When post-aragonite calcium carbonate (at 8 GPa) is calculated with rSCAN, the volume is 9.6 Å³ per atom. In the lab, CaCO3 (R-3c) at ambient pressure shows a volume of 12.25 Å³/atom (diffraction).